Within PET-OMAD-S (machine-learned potential), tetragonal La<sub>3</sub>Ge<sub>2</sub>N<sub>3</sub>O<sub>4</sub> [I-4m2] is found to have an elastic tensor component C<sub>44</sub> of 95.85 GPa, a Poisson's ratio ν<sub>H</sub> in the Hill approximation of 0.279, a longitudinal sound velocity v<sub>l</sub> (polycrystalline) of 6.825 km s⁻¹, a transverse acoustic velocity v<sub>T</sub> in polycrystalline form of 3.777 km s⁻¹ and an elastic Debye temperature θ<sub>D</sub> of 538.6 K.
Within MACE-MPA-0 (machine-learned potential), InGa2Al3N6 [P31m] is found to have an elastic tensor component C<sub>44</sub> of 82.23 GPa, a Poisson's ratio ν<sub>H</sub> in the Hill approximation of 0.257, an empirically predicted hardness H<sub>V</sub> of 14.72 GPa, a longitudinal sound velocity v<sub>l</sub> (polycrystalline) of 7.789 km s⁻¹, a transverse acoustic velocity v<sub>T</sub> in polycrystalline form of 4.456 km s⁻¹ and an elastic Debye temperature θ<sub>D</sub> of 647.2 K.
tetragonal ordered Cd<sub>0.5</sub>Hg<sub>0.5</sub>Se [P-4m2] was studied in PET-OMAD-S (machine-learned potential), where its elastic tensor component C<sub>44</sub> equals 21.76 GPa, its Poisson's ratio ν<sub>H</sub> in the Hill approximation equals 0.369, its longitudinal sound velocity v<sub>l</sub> (polycrystalline) equals 3.196 km s⁻¹, its transverse acoustic velocity v<sub>T</sub> in polycrystalline form equals 1.457 km s⁻¹ and its elastic Debye temperature θ<sub>D</sub> equals 160.2 K.
Within PET-MAD-S 1.6 (machine-learned potential), rhombohedral ordered InTe<sub>0.5</sub>S<sub>0.5</sub> [R-3m] is found to have an elastic tensor component C<sub>44</sub> of 23.48 GPa, a Poisson's ratio ν<sub>H</sub> in the Hill approximation of 0.316, a longitudinal sound velocity v<sub>l</sub> (polycrystalline) of 3.518 km s⁻¹, a transverse acoustic velocity v<sub>T</sub> in polycrystalline form of 1.826 km s⁻¹ and an elastic Debye temperature θ<sub>D</sub> of 204.6 K.
Within GFN1-xTB (tight binding), trigonal ordered AlP<sub>0.5</sub>As<sub>0.5</sub> [P3m1] is found to have an elastic tensor component C<sub>44</sub> of 26.98 GPa, a Poisson's ratio ν<sub>H</sub> in the Hill approximation of 0.292, an empirically predicted hardness H<sub>V</sub> of 4.978 GPa, a longitudinal sound velocity v<sub>l</sub> (polycrystalline) of 6.027 km s⁻¹, a transverse acoustic velocity v<sub>T</sub> in polycrystalline form of 3.264 km s⁻¹ and an elastic Debye temperature θ<sub>D</sub> of 390.3 K.
Within PET-OMAD-S (machine-learned potential), rhombohedral ZrTa<sub>4</sub>C<sub>5</sub> [R-3m] is found to have an elastic tensor component C<sub>44</sub> of 210.0 GPa.
rhombohedral ordered MgZr<sub>0.5</sub>Ti<sub>0.5</sub>O<sub>3</sub> [R3] was studied in SevenNet-0 (machine-learned potential), where its elastic tensor component C<sub>44</sub> equals 63.69 GPa, its Poisson's ratio ν<sub>H</sub> in the Hill approximation equals 0.308, its longitudinal sound velocity v<sub>l</sub> (polycrystalline) equals 7.466 km s⁻¹, its transverse acoustic velocity v<sub>T</sub> in polycrystalline form equals 3.930 km s⁻¹ and its elastic Debye temperature θ<sub>D</sub> equals 584.8 K.
Within DFT-LDA, cubic KScTi<sub>2</sub>O<sub>6</sub> [Fm-3m] is found to have an elastic tensor component C<sub>44</sub> of 89.91 GPa, a Poisson's ratio ν<sub>H</sub> in the Hill approximation of 0.277, a longitudinal sound velocity v<sub>l</sub> (polycrystalline) of 9.227 km s⁻¹, a transverse acoustic velocity v<sub>T</sub> in polycrystalline form of 5.121 km s⁻¹ and an elastic Debye temperature θ<sub>D</sub> of 764.4 K.
L12 Ni<sub>3</sub>Fe was studied in DFT-LDA, where its elastic tensor component C<sub>44</sub> equals 182.0 GPa, its maximum atom-resolved spin moment equals 2.791 μ_B, its Poisson's ratio ν<sub>H</sub> in the Hill approximation equals 0.300, its longitudinal sound velocity v<sub>l</sub> (polycrystalline) equals 6.794 km s⁻¹, its transverse acoustic velocity v<sub>T</sub> in polycrystalline form equals 3.632 km s⁻¹ and its elastic Debye temperature θ<sub>D</sub> equals 556.9 K. Measurements on Ni3Fe (Pm-3m) find a C44 of 124 GPa (298 K) and an ordered moment of 2.99 μB (Cu3Au type, for Fe, ordered state). Measurements on Ni3Fe (phase not stated) find a Debye temperature of 400 K (calorimetric, approximate value, specific heat).
Within MACE-MPA-0 (machine-learned potential), Bi2O2Te [I4/mmm] (on the lattice of Bi2O2Se) is found to have an elastic tensor component C<sub>44</sub> of 44.63 GPa.
trigonal NiSnN<sub>2</sub> [P3m1] was studied in PET-OMat-S (machine-learned potential), where its elastic tensor component C<sub>44</sub> equals 16.70 GPa, its Poisson's ratio ν<sub>H</sub> in the Hill approximation equals 0.390, its longitudinal sound velocity v<sub>l</sub> (polycrystalline) equals 5.436 km s⁻¹, its transverse acoustic velocity v<sub>T</sub> in polycrystalline form equals 2.305 km s⁻¹ and its elastic Debye temperature θ<sub>D</sub> equals 329.5 K.
Ag2Co3Tm [P6/mmm] was studied in PET-OMat-S (machine-learned potential), where its elastic tensor component C<sub>44</sub> equals 42.68 GPa.
Within DFT (PBE), rhombohedral ordered GeS<sub>1.75</sub>Se<sub>0.25</sub> [R3m] is found to have an elastic tensor component C<sub>44</sub> of 27.33 GPa, a Poisson's ratio ν<sub>H</sub> in the Hill approximation of 0.243, a longitudinal sound velocity v<sub>l</sub> (polycrystalline) of 4.749 km s⁻¹, a transverse acoustic velocity v<sub>T</sub> in polycrystalline form of 2.768 km s⁻¹ and an elastic Debye temperature θ<sub>D</sub> of 333.2 K.
Within SevenNet-0 (machine-learned potential), trigonal TiWC [P3m1] is found to have an elastic tensor component C<sub>44</sub> of 74.84 GPa, a Poisson's ratio ν<sub>H</sub> in the Hill approximation of 0.316, a longitudinal sound velocity v<sub>l</sub> (polycrystalline) of 5.798 km s⁻¹, a transverse acoustic velocity v<sub>T</sub> in polycrystalline form of 3.008 km s⁻¹ and an elastic Debye temperature θ<sub>D</sub> of 426.6 K.
tetragonal Nb<sub>4</sub>WSi [P4/mcc] was studied in MACE-MPA-0 (machine-learned potential), where its elastic tensor component C<sub>44</sub> equals 66.96 GPa, its Poisson's ratio ν<sub>H</sub> in the Hill approximation equals 0.359, its longitudinal sound velocity v<sub>l</sub> (polycrystalline) equals 5.139 km s⁻¹, its transverse acoustic velocity v<sub>T</sub> in polycrystalline form equals 2.408 km s⁻¹ and its elastic Debye temperature θ<sub>D</sub> equals 311.2 K.
B2 NiGa (cell parameters taken from NiAl) was studied in revTPSS (remark: doubtful), where its elastic tensor component C<sub>44</sub> equals 104.4 GPa.
Within PET-OMAD-S (machine-learned potential), tetragonal TiMoC<sub>2</sub> [P4/mmm] is found to have an elastic tensor component C<sub>44</sub> of 118.7 GPa, a Poisson's ratio ν<sub>H</sub> in the Hill approximation of 0.269, a longitudinal sound velocity v<sub>l</sub> (polycrystalline) of 8.308 km s⁻¹, a transverse acoustic velocity v<sub>T</sub> in polycrystalline form of 4.673 km s⁻¹ and an elastic Debye temperature θ<sub>D</sub> of 718.6 K.
trigonal ordered Ge<sub>0.2</sub>Si<sub>0.8</sub>C [P3m1] (cell parameters taken from SnSi<sub>4</sub>C<sub>5</sub>) was studied in PET-MAD-S 1.6 (machine-learned potential), where its elastic tensor component C<sub>44</sub> equals 139.0 GPa.
trigonal CSi<sub>5</sub> [P3m1] was studied in PET-MAD-S 1.6 (machine-learned potential), where its elastic tensor component C<sub>44</sub> equals 60.37 GPa.
Within DFT (PBE), tetragonal InBP<sub>2</sub> [P-4m2] is found to have an elastic tensor component C<sub>44</sub> of 67.46 GPa, a Poisson's ratio ν<sub>H</sub> in the Hill approximation of 0.252, an empirically predicted hardness H<sub>V</sub> of 8.310 GPa, a longitudinal sound velocity v<sub>l</sub> (polycrystalline) of 6.206 km s⁻¹, a transverse acoustic velocity v<sub>T</sub> in polycrystalline form of 3.574 km s⁻¹ and an elastic Debye temperature θ<sub>D</sub> of 450.2 K.
rhombohedral FeZrO<sub>3</sub> [R3c] was studied in SevenNet-0 (machine-learned potential), where its elastic tensor component C<sub>44</sub> equals 45.60 GPa, its Poisson's ratio ν<sub>H</sub> in the Hill approximation equals 0.352, its longitudinal sound velocity v<sub>l</sub> (polycrystalline) equals 6.098 km s⁻¹, its transverse acoustic velocity v<sub>T</sub> in polycrystalline form equals 2.913 km s⁻¹ and its elastic Debye temperature θ<sub>D</sub> equals 422.2 K.
Within DFT (PBE), Zn2NiO3 [P-3m1] (on the lattice of Mn2NiO3) is found to have an elastic tensor component C<sub>44</sub> of 50.99 GPa, a maximum atom-resolved spin moment of 1.535 μ_B, a Poisson's ratio ν<sub>H</sub> in the Hill approximation of 0.340, a longitudinal sound velocity v<sub>l</sub> (polycrystalline) of 5.784 km s⁻¹, a transverse acoustic velocity v<sub>T</sub> in polycrystalline form of 2.850 km s⁻¹ and an elastic Debye temperature θ<sub>D</sub> of 438.6 K.
Within PET-OMat-S (machine-learned potential), PbGe3 [P-6m2] is found to have an elastic tensor component C<sub>44</sub> of 17.90 GPa, a Poisson's ratio ν<sub>H</sub> in the Hill approximation of 0.295, a longitudinal sound velocity v<sub>l</sub> (polycrystalline) of 3.433 km s⁻¹, a transverse acoustic velocity v<sub>T</sub> in polycrystalline form of 1.852 km s⁻¹ and an elastic Debye temperature θ<sub>D</sub> of 201.5 K.
Within DFT-LDA, cubic B<sub>4</sub>P<sub>3</sub>N [P-43m] is found to have an elastic tensor component C<sub>44</sub> of 221.4 GPa, a Poisson's ratio ν<sub>H</sub> in the Hill approximation of 0.133, an empirically predicted hardness H<sub>V</sub> of 29.32 GPa, a longitudinal sound velocity v<sub>l</sub> (polycrystalline) of 12.03 km s⁻¹, a transverse acoustic velocity v<sub>T</sub> in polycrystalline form of 7.824 km s⁻¹ and an elastic Debye temperature θ<sub>D</sub> of 1193 K.
Within SevenNet-l3i5 (machine-learned potential), tetragonal Ge<sub>3</sub>Si<sub>2</sub>C [I-4m2] is found to have an elastic tensor component C<sub>44</sub> of 48.00 GPa, a Poisson's ratio ν<sub>H</sub> in the Hill approximation of 0.336, an empirically predicted hardness H<sub>V</sub> of 5.021 GPa, a longitudinal sound velocity v<sub>l</sub> (polycrystalline) of 5.608 km s⁻¹, a transverse acoustic velocity v<sub>T</sub> in polycrystalline form of 2.785 km s⁻¹ and an elastic Debye temperature θ<sub>D</sub> of 352.0 K.
Within MEAM (force field), tetragonal MnFeCo<sub>2</sub> [I-4m2] (remark: not the ground state) is found to have an elastic tensor component C<sub>44</sub> of 91.59 GPa, a Poisson's ratio ν<sub>H</sub> in the Hill approximation of 0.347, a longitudinal sound velocity v<sub>l</sub> (polycrystalline) of 5.823 km s⁻¹, a transverse acoustic velocity v<sub>T</sub> in polycrystalline form of 2.822 km s⁻¹ and an elastic Debye temperature θ<sub>D</sub> of 418.9 K.
Within PET-OMat-S (machine-learned potential), trigonal Co<sub>2</sub>ZrSi<sub>6</sub> [P-3m1] is found to have an elastic tensor component C<sub>44</sub> of 86.12 GPa.
trigonal WSiC<sub>2</sub> [P3m1] was studied in PET-OMat-S (machine-learned potential), where its elastic tensor component C<sub>44</sub> equals 63.91 GPa, its Poisson's ratio ν<sub>H</sub> in the Hill approximation equals 0.336, its longitudinal sound velocity v<sub>l</sub> (polycrystalline) equals 6.231 km s⁻¹, its transverse acoustic velocity v<sub>T</sub> in polycrystalline form equals 3.100 km s⁻¹ and its elastic Debye temperature θ<sub>D</sub> equals 455.8 K.
WTaC2 [P4/mmm] (on the lattice of NbTaC2) was studied in MACE-MPA-0 (machine-learned potential), where its elastic tensor component C<sub>44</sub> equals 115.7 GPa, its Poisson's ratio ν<sub>H</sub> in the Hill approximation equals 0.298, its longitudinal sound velocity v<sub>l</sub> (polycrystalline) equals 5.767 km s⁻¹, its transverse acoustic velocity v<sub>T</sub> in polycrystalline form equals 3.094 km s⁻¹ and its elastic Debye temperature θ<sub>D</sub> equals 458.2 K.
Within DFT (PBE), B2 ZnY [Pm-3m] is found to have an elastic tensor component C<sub>44</sub> of 43.55 GPa, a Poisson's ratio ν<sub>H</sub> in the Hill approximation of 0.269, a longitudinal sound velocity v<sub>l</sub> (polycrystalline) of 4.331 km s⁻¹, a transverse acoustic velocity v<sub>T</sub> in polycrystalline form of 2.435 km s⁻¹ and an elastic Debye temperature θ<sub>D</sub> of 284.0 K. Measurements on it find a C44 of 47.3 GPa (single crystal, single-crystal measurement) and a Debye temperature of 307 K (from the elastic constants, on a single crystal).
Within PET-MAD-S 1.6 (machine-learned potential), Ru4GeSi3 [R3] is found to have an elastic tensor component C<sub>44</sub> of 63.64 GPa, a Poisson's ratio ν<sub>H</sub> in the Hill approximation of 0.309, a longitudinal sound velocity v<sub>l</sub> (polycrystalline) of 5.377 km s⁻¹, a transverse acoustic velocity v<sub>T</sub> in polycrystalline form of 2.827 km s⁻¹ and an elastic Debye temperature θ<sub>D</sub> of 396.1 K.
Within MACE-MPA-0 (machine-learned potential), chalcopyrite cadmium tin arsenide is found to have an elastic tensor component C<sub>44</sub> of 19.30 GPa, a Poisson's ratio ν<sub>H</sub> in the Hill approximation of 0.363, a longitudinal sound velocity v<sub>l</sub> (polycrystalline) of 3.518 km s⁻¹, a transverse acoustic velocity v<sub>T</sub> in polycrystalline form of 1.633 km s⁻¹ and an elastic Debye temperature θ<sub>D</sub> of 177.4 K. In experiments on it, the transverse speed of sound is 2.06 km/s and the Debye temperature is 223 K (from elastic constants).